## Ca3Ni7C2 (P63/mmc)
DFT-PBE results
ΔHf: -0.16 eV atom⁻¹

## orthorhombic HfTi2CN2 (No. 44)
optB86b-vdW results
remark: doubtful: it includes the strain energy of another functional's geometry
ΔHf: -1.65 eV atom⁻¹

## K2CaNiF6 (P4/mmm)
PBE+U results
ΔHf: -3.18 eV atom⁻¹

## monoclinic PdPtSe4 (No. 10)
PET-OMat-S (machine-learned potential) results
remark: doubtful: it includes the strain energy of another functional's geometry
ΔHf: -0.34 eV atom⁻¹

## hexagonal ReTaS2Te2 (No. 187)
r²SCAN+D3(BJ)-ATM+SOC results
remark: doubtful: it includes the strain energy of another functional's geometry
ΔHf: -0.30 eV atom⁻¹

## rhombohedral Cu3Ba3SiGe2 (No. 155)
DFT-PBE results
ΔHf: -0.34 eV atom⁻¹

## Mo6SiAs (Pm-3)
WC results
remark: doubtful: it includes the strain energy of another functional's geometry
ΔHf: -0.19 eV atom⁻¹

## ZrP2S6 (Fdd2)
PET-MAD-S 1.6 (machine-learned potential) results
ΔHf: -0.84 eV atom⁻¹

## trigonal HgCd5Te6 (No. 156)
DFT-PBEsol results
remark: doubtful: it includes the strain energy of another functional's geometry
ΔHf: -0.32 eV atom⁻¹

## Cu4InGa3O8 (C2/m)
DFT (LDA) results
ΔHf: -1.50 eV atom⁻¹

## NbRu2IrO8 (Imm2)
r²SCAN+D3(BJ)-ATM results
ΔHf: -1.57 eV atom⁻¹

## trigonal Hf2SSe3 (No. 164), P-3m1 ordering, 25% unlike pairs
DFT-PBEsol results
remark: doubtful: it includes the strain energy of another functional's geometry
ΔHf: -1.46 eV atom⁻¹

## tetragonal ZrO2 (No. 137)
SevenNet-l3i5 (machine-learned potential) results
ΔHf: -3.31 eV atom⁻¹
lab value: ZrO2 (monoclinic, P21/c): formation enthalpy = -1100.6 kJ/mol (298 K)

## hexagonal Ta2CaBa3O9 (No. 194)
DFT-PBEsol results
ΔHf: -3.13 eV atom⁻¹

## Hf2ZrSiS8 (Cm)
DFT-PBE results
ΔHf: -1.14 eV atom⁻¹

## tetragonal VZr2TiN4 (No. 99)
MACE-MPA-0 (machine-learned potential) results
ΔHf: -1.52 eV atom⁻¹

## rhombohedral PtCoRu2Si8 (No. 160)
DFT-r2SCAN results
remark: doubtful: it includes the strain energy of another functional's geometry
ΔHf: -0.35 eV atom⁻¹

## TiAl (R-3m)
SevenNet-l3i5 (machine-learned potential) results
ΔHf: -0.29 eV atom⁻¹
lab value: TiAl (P4/mmm): formation enthalpy = -70.2 kJ/mol

## monoclinic Ni3RuN (No. 12)
DFT-PBEsol results
remark: doubtful: it includes the strain energy of another functional's geometry
ΔHf: 0.11 eV atom⁻¹

## rhombohedral Hg2TeS (No. 166)
DFT-PBE results
ΔHf: 0.05 eV atom⁻¹

## orthorhombic AlInYN3 (No. 44)
PET-OMat-S (machine-learned potential) results
ΔHf: -0.76 eV atom⁻¹

## rhombohedral PtMg (No. 166)
r²SCAN+rVV10 results
remark: doubtful: it includes the strain energy of another functional's geometry
ΔHf: -0.59 eV atom⁻¹
lab value: PtMg (P213): formation enthalpy = -157 kJ/mol, or -0.816 eV per atom (give or take 0.022, at 298 K, by solution calorimetry)

## Pb2AsNbO6 (Pmm2)
DFT-PBEsol results
ΔHf: -1.71 eV atom⁻¹

## cubic SnCd3Te4 (No. 221)
PET-OMat-S (machine-learned potential) results
ΔHf: -0.29 eV atom⁻¹